DFT results

When n-decane (C₁₀H₂₂) is calculated with HSE06+D3, the calculated energy gap is 8.10 eV.
In the lab, NiTe2 (P-3m1) shows a band gap of 0 eV (a metal, no gap). When nickel ditelluride (#166) is calculated with HSE12s, the calculated energy gap is 0.00 eV.
We ran rSCAN on BCuHgSe₄Zn (#82) (under uniaxial strain of +0.5% in the [100] direction) and found that its calculated energy gap is 0.55 eV.
When WSn2S4Se2 (P3m1) is calculated with r2SCAN+D3(BJ), the calculated energy gap is 0.00 eV.
When Cs3BiO4 (Imm2) is calculated with HSE06, the calculated energy gap is 3.70 eV.
When Al₃Ru₂ (#139) is calculated with revTPSS, the calculated energy gap is 0.00 eV.
When C₁₆H₁₂Se₂ (#4) is calculated with r2SCANh, the calculated energy gap is 3.21 eV.
When Fr₃Lu₂S₆Y (#12) (external pressure of 2 GPa) is calculated with PBEsol, the calculated energy gap is 1.71 eV.
When Pt₃S₅Se₅Sn₂ (#156) (external pressure of 2 GPa) is calculated with r2SCAN+D3(BJ), the calculated energy gap is 0.16 eV.
Measurements on Si3N4 (Fd-3m) find a band gap of 4.8 eV (cubic spinel, powder, soft X-ray absorption and emission spectroscopy). When spinel silicon nitride is calculated with DD-RSH-CAM, the calculated energy gap is 5.48 eV.
When C₈H₈OS₂ (#2) (+1% (001) biaxial strain) is calculated with LDA, the calculated energy gap is 2.00 eV.
When SrIr2Si2 (I4/mmm) (+3% uniaxial strain along [100], other dimensions held) is calculated with HSE06, the calculated energy gap is 0.00 eV.
When BiNb₅ (#65) is calculated with BEEF-vdW, the calculated energy gap is 0.00 eV.
Measurements on Se0.5Te0.5 (alloy, P3121) find an optical gap of 0.75 eV (approximate, nominal composition, optical absorption). We ran HSE06 on SeTe (#186) and found that its calculated energy gap is 0.00 eV.
When NiSi₃Zr (#65) (external pressure of 3 GPa) is calculated with HSE06, the calculated energy gap is 0.00 eV.
We ran r²SCAN on PdPtSi₄V₆ (#6) (under uniaxial strain of -3% in the [010] direction) and found that its calculated energy gap is 0.00 eV.
When F₆GaKNi (#149) is calculated with SCAN0, the calculated energy gap is 8.06 eV.
When KHg2Cl5 (Immm) is calculated with vdW-DF-cx (remark: doubtful: it relaxed to a cell whose proportions differ from the given one's by over 8%), the calculated energy gap is 1.36 eV.
We ran HSE06 on BiO₃Sc (#9) (external pressure of 10 GPa) and found that its calculated energy gap is 3.60 eV.
We ran HSE06+D3 on C₂Cl₆Zn (#14) (external pressure of 2 GPa) and found that its calculated energy gap is 4.66 eV.
We ran HISS on Al₃As₂B₃Sb₄ (#156) and found that its calculated energy gap is 0.00 eV.
We ran OFR2 on CSi₃Sn₄ (#38) (-0.5% (001) biaxial strain) and found that its calculated energy gap is 0.00 eV.
We ran HSE06 on Al₂Ga₂STe₅ (#8) and found that its calculated energy gap is 0.81 eV.
We ran GW (G₀W₀@HSE06) on LaO₉Sc₃Y₂ (#8) and found that its calculated energy gap is 5.51 eV.
We ran HSE06+D3 on carbon disulfide (#64) (external pressure of 2 GPa) and found that its calculated energy gap is 3.61 eV.
We ran MGGAC on MoRh₆Sn (#123) and found that its calculated energy gap is 0.00 eV.
We ran HSE06 on Cd2Sn2PSb3 (C2) (-2.4% biaxial strain in the (001) plane) and found that its calculated energy gap is 0.30 eV.
When TiMo3S2Se4Te2 (P3m1) is calculated with LDA, the calculated energy gap is 0.00 eV.
We ran HSE06 on Bi₂In₅P₂Sb (#5) (+0.75% (001) biaxial strain) and found that its calculated energy gap is 0.00 eV.
When Nb4CN3 (Cmmm) is calculated with AM05, the calculated energy gap is 0.00 eV.
When HfS2 (C6) is measured, the band gap is 1.96 eV (indirect). We ran HSE06 on hafnium disulfide (#166) and found that its calculated energy gap is 1.95 eV.
We ran HSE06 on In2Al4As3P3 (P3m1) (+1.5% biaxial strain in the (0001) plane) and found that its calculated energy gap is 1.61 eV.